DFT-r2SCAN run on Sr2Pd4CuGe3 [P-4m2] finished: computed Eg = 0.0 eV
DFT-HSE06 run on BaCuF5 [Imma] finished: computed Eg = 3.5 eV
DFT-r2SCAN run on EuMn4Al8 [I4/mmm] finished: computed Eg = 0.0 eV
DFT-HSE06 run on C17H14BrFO2S [P-1] finished: computed Eg = 4.2 eV
DFT-HSE06 run on CaS [P63/mmc] finished: computed Eg = 3.7 eV [experimental value: CaS (phase not stated): band gap 4.43 eV (2 K, indirect, X-Γ)]
DFT-HSE06 run on Hf6ON2 [P-31m] finished: computed Eg = 0.0 eV
DFT-r2SCAN run on SrMgSi [P63/mmc] finished: computed Eg = 0.1 eV
DFT-HSE06 run on Na2PbPaCl8 [P2/m] finished: computed Eg = 3.4 eV
r2SCAN+rVV10 run on Ag3InZrTe4 [P-43m] finished: computed Eg = 1.5 eV
DFT-HSE06 run on CsAlTe3 [P21/c] finished: computed Eg = 2.0 eV
DFT-HSE06 run on MgZn3O4 [Cm] finished: computed Eg = 3.1 eV [experimental value: MgZn3O4 (alloy, P63mc): band gap 3.83 eV (film, optical absorption)]
DFT-HSE06 run on Pd13Pt2 [P-1] finished: computed Eg = 0.0 eV
DFT-HSE06 run on hcp Xe [P63/mmc] finished: computed Eg = 7.4 eV [experimental value: Xe (solid): band gap 9.28 eV (Wannier exciton series limit, exciton absorption spectra)]
DFT-HSE06 run on NbS2Br2 [P-1] finished: computed Eg = 2.4 eV
DFT-HSE06 run on Sr2GeO4 [P21/c] finished: computed Eg = 5.5 eV
DFT-HSE06 run on CaAgMnCl6 [P-31c] finished: computed Eg = 0.0 eV
DFT-HSE06 run on RbPtPaSe3 [Cmcm] finished: computed Eg = 1.3 eV
r2SCAN+rVV10 run on Rb2CrSe3 [Cmcm] finished: computed Eg = 0.0 eV
DFT-HSE06 run on CsNaZrS3 [Cmcm] finished: computed Eg = 2.7 eV
DFT-HSE06 run on CuGa2Se3I [Cm] finished: computed Eg = 1.6 eV
DFT-HSE06 run on Au3InSn [Pmmn] finished: computed Eg = 0.0 eV
DFT-HSE06 run on Li2PdH5 [Cmcm] finished: computed Eg = 0.0 eV
DFT-HSE06 run on C22H29BO4 [P1] finished: computed Eg = 4.0 eV
DFT-r2SCAN run on Pt2Cu3Ga [Pmm2] finished: computed Eg = 0.0 eV
DFT-HSE06 run on C7H7N3O2 [Pc] finished: computed Eg = 2.1 eV
DFT-r2SCAN run on Y3Au2Al7 [R-3m] finished: computed Eg = 0.0 eV
DFT-HSE06 run on Ni5O4(AsO4)2 [C2] finished: computed Eg = 1.2 eV
DFT-r2SCAN run on MgPt6Zn [P4/mmm] finished: computed Eg = 0.0 eV
DFT-HSE06 run on KV(SO4)2 [R-3] finished: computed Eg = 3.4 eV
r2SCAN+U run on Ni2Fe3Cr(PO4)6 [R3] finished: computed Eg = 0.3 eV
DFT-r2SCAN run on Ca9CdO10 [C2/m] finished: computed Eg = 4.2 eV
r2SCAN+U+rVV10 run on FePdBr6 [C2/m] finished: computed Eg = 0.3 eV